DFT results

TiSnTaSe6 (space group P3m1)
functional: rVV10
DOS within ~0.2 eV of EF: 0.385 states/eV per atom
isotropic shear modulus μ (Hill approximation): 21.35 GPa
VRH-averaged elastic modulus E: 54.05 GPa
elastic tensor component C11: 109.2 GPa
elastic tensor component C12: 28.87 GPa
elastic tensor component C13: 15.38 GPa

ZrPtZn2 (space group Cmcm)
functional: LDA
remark: doubtful: it includes the strain energy of another functional's geometry
ΔEf: -0.7 eV/atom

KNaIn2I2Br2 (space group P2/m)
functional: HSE06
D_calc: 3.777 g/cc
avg. NN distance rNN: 3.321 Å
lattice parameter along the a axis: 8.336 Å
b-axis length: 4.709 Å
lattice parameter c: 8.424 Å
conventional unit cell angle β: 110.3 degrees

Ba3NiO4 (space group I4/mmm)
functional: r2SCAN
calculated Eg: 2.0 eV

CsK2OCl (space group P4/mbm)
functional: PBEsol
isotropic shear modulus μ (Hill approximation): 11.18 GPa
VRH-averaged elastic modulus E: 28.17 GPa
elastic tensor component C11: 35.22 GPa
elastic tensor component C12: 12.24 GPa
elastic tensor component C13: 9.04 GPa

IrRh3 (space group Pmmm)
functional: PBEsol
room-temperature resistivity: 6 uOhm cm

BaAg2Ge2 (space group I4/mmm)
functional: PBEsol
mean atomic volume: 22 Å³ per atom
experiment: volume = 22.42 Å³/atom (diffraction)

WTiSe3Te (space group P3m1)
functional: r2SCAN+rVV10
ΔEf: -0.7 eV/atom

Si3Ge7 (space group R3m)
functional: r2SCAN+SOC
mean atomic volume: 22 Å³ per atom

NaScO2 (space group R-3m), at p = 12 GPa
functional: PBEsol
DOS within ~0.2 eV of EF: 0.806 states/eV per atom
average band velocity magnitude at EF: 1.878 10⁵ m/s

NbMoCN (space group R3m)
functional: rMS-RPBEl
DOS within ~0.2 eV of EF: 0.372 states/eV per atom
average band velocity magnitude at EF: 5.417 10⁵ m/s

LaIr2B2N (space group I4/mmm)
functional: r2SCAN
calculated Eg: 0.0 eV

RuBiSe (space group P21/c)
functional: LDA
hole conductivity effective mass (directional harmonic mean): 0.549 m_0

TlGeSbBr6 (space group P312)
functional: revTPSS
remark: doubtful
average electron effective mass: 0.43 m_0

K3InBr4 (space group I4/mmm), +1.2% biaxial strain in the (001) plane
functional: r2SCAN+SOC
strain energy: 1.322 meV/atom
avg. in-plane stress (+ = tension): 0.472 GPa

BaSbO3 (space group R-3)
functional: r2SCAN
calculated Eg^dir: 2.130 eV
experiment: BaSbO3 (breathing-distorted cubic perovskite, Fm-3m): smallest direct gap = 2.54 eV (powder, 300 K, diffuse reflectance spectroscopy)

VWP2 (space group Imm2)
functional: PET-MAD-S 1.6 (machine-learned potential)
mean atomic volume: 14 Å³ per atom

CuHg2AlS4 (space group I-4)
functional: r2SCAN
remark: doubtful
c-axis lattice thermal conductivity at 300 K: 0.925 W/(m·K)

CsKLiBi (space group R3m)
functional: PET-OMat-S (machine-learned potential)
bulk modulus: 7 GPa

KZn2GaSe4 (space group I-4)
functional: PBEsol
mean atomic volume: 26 Å³ per atom

ScNb3Zr2 (space group P-62m), lattice parameters set to ScHf3Zr2 values
functional: PBEsol
lowest zone-center optical phonon frequency (negative if imaginary): -39.56 cm⁻¹

L12 AgCu3, lattice parameters set to PdCu3 values
functional: HSE06
lowest zone-center optical phonon frequency (negative if imaginary): 137.2 cm⁻¹

MgCd3Te4 (space group P3m1), +1% [1-100] uniaxial strain
functional: MACE-MPA-0 (machine-learned potential)
remark: without LO-TO splitting
maximum zone-center phonon frequency (no LO-TO splitting): 236 cm⁻¹

HfZrSi (space group Ima2)
functional: HSE06
lowest zone-center optical phonon frequency (negative if imaginary): 106.3 cm⁻¹